DFT results

| formula | symmetry | system | method | remark | result | expt. |
|---|---|---|---|---|---|---|
| intermetallic AgZn4 | C2/m, #12 | (001) slab, film 5.5 angstroms in thickness | r²SCAN | - | theoretical VBM–CBM gap 0.00 eV | - |
| Sn2TiS2Te3Se | Cm, #8 | - | rev-vdW-DF2 | - | E_f -0.47 eV atom⁻¹ | - |
| Fe2SrOSe2 | Pmmn, #59 | - | PBEsol | not the ground state; doubtful: the moment doesn't fit the electron count, so bands are partly filled on this k-mesh | largest atomic spin magnetic moment 2.776 μB | ordered moment 3.46 μB (for Fe, 10 K, neutron powder diffraction) |
| GdNbO4 | C2/c | - | HSE06 | - | theoretical VBM–CBM gap 5.12 eV | optical gap 4.93 eV (from a fit that allows for excitons, at an unstated temperature, by diffuse reflectance, on a powder) |
| Ni5InTe (nickel indium telluride) | P4/mmm, #123 | neutral nickel-site vacancy (V(Ni)) (12-fold site), 28 atoms/cell | r²SCAN | - | density of electronic states g(E) within roughly 0.4 eV on either side of the Fermi level 0.575 states/eV per atom | - |
| YTa2N4 (yttrium tantalum nitride) | Cmcm, #63 | oxygen incorporated on the nitrogen sublattice (O(N)) (next to 3 Ta and 2 Y), substituted fraction x = 1/24 | PBEsol | - | density of electronic states g(E) within roughly 0.4 eV on either side of the Fermi level 0.184 states/eV per atom | - |
| intermetallic CrAl7 | Fm-3m, #225 | neutral helium at an interstitial site (He(i)), 32 atoms/cell | PBEsol | - | maximum host-atom displacement 1.118 Å | - |
| intermetallic Ca2Ni | Pnma, #62 | (010) slab, film 7.9 angstroms in thickness | PBEsol | - | density of electronic states g(E) within roughly 0.2 eV on either side of the Fermi level 0.844 states/eV per atom | - |